Simulation summary

Au₄C₃ (R3̄m) by PET-OMat-S (machine-learned potential) (remark: doubtful: it relaxed to a cell whose proportions differ from the given one's by over 8%) -> average volume per atom 15.6 Å³ per atom
CaAg (Cmcm) by PET-MAD-S 1.6 (machine-learned potential) -> E_f -0.31 eV atom⁻¹; vs experiment: formation enthalpy -56 kJ/mol, or -0.29 eV per atom (by solution calorimetry)
cadmium chromium sulfide thiospinel by PET-OMat-S (machine-learned potential) -> lowest zone-centre optic mode frequency (negative when imaginary) 81.74 1/cm
PdCoOS (R3m), +1.2% [0001] uniaxial strain by PBEsol -> mean ε_trans -0.471 %
FeBiAsS (P4/nmm) by SevenNet-l3i5 (machine-learned potential) (remark: without LO-TO splitting) -> highest-frequency Γ mode without LO–TO splitting 267 1/cm
In₄GaAs₂P₃ (I4̄m2) by SevenNet-0 (machine-learned potential) -> VRH shear modulus G 26.45 GPa, VRH-averaged elastic modulus E 68.39 GPa, C11 93.44 GPa, C12 31.56 GPa, C13 39.86 GPa, C33 85.86 GPa
MgMn₄O₈ (R3̄m), opposite spins on successive (112̄0) layers by PBE -> maximum atom-resolved spin moment 3.699 μ_B
Al₄TeSe₂S (P3m1) by PBE+D3(BJ) -> E_f -0.59 eV atom⁻¹
BaNiF₄ (barium nickel fluoride) (Cmc2₁), -0.75% [100] uniaxial strain by LAK (remark: doubtful) -> directionally averaged hole effective mass (harmonic mean) 7.508 m₀
tetragonal bismuth chloride oxide, at 2 GPa by PBE+D3(BJ) -> calculated direct gap E_g,dir 2.948 eV; vs experiment: BiOCl (P4/nmm) at ambient pressure: smallest direct gap 3.5 eV (298 K, optical absorption)
ordered Zr₀.₅Ti₀.₅Si (Pmn2₁), +3% [100] uniaxial strain by r²SCAN -> electronic DOS in a window of about ±0.2 eV centered on the Fermi energy 0.267 states/eV per atom
KYS₂ (R3̄m), in the unit cell of KBiS₂ by LDA -> incompressibility 39 GPa
CoWP (Pnma), ε_biax = -1.2% in the (001) plane by PBE -> longest center-to-vertex distance in the Co coordination polyhedron 2.330 angstrom, perpendicular strain ε_⊥ along the (001) normal 1.029 %
LiGaSSe, nanosheet, in the unit cell of InGaSSe by PBEsol -> calculated bandgap 0.22 eV
HgGaSeTe (C2) by PBE -> theoretical density 5.062 g/cm³, mean nearest-neighbour (NN) spacing 2.602 angstrom, lattice constant a 9.866 angstrom, cell parameter along the b axis 12.15 angstrom, lattice parameter c 6.885 angstrom, conventional unit cell angle β 130.7 degrees
NiCuAl2 (R3m) by PBE -> theoretical density 5.398 g/cm³, mean nearest-neighbour (NN) spacing 2.498 angstrom, lattice constant a 2.761 angstrom, lattice parameter c 24.62 angstrom, mean distance between the copper site and the 12 closest atoms 2.661 angstrom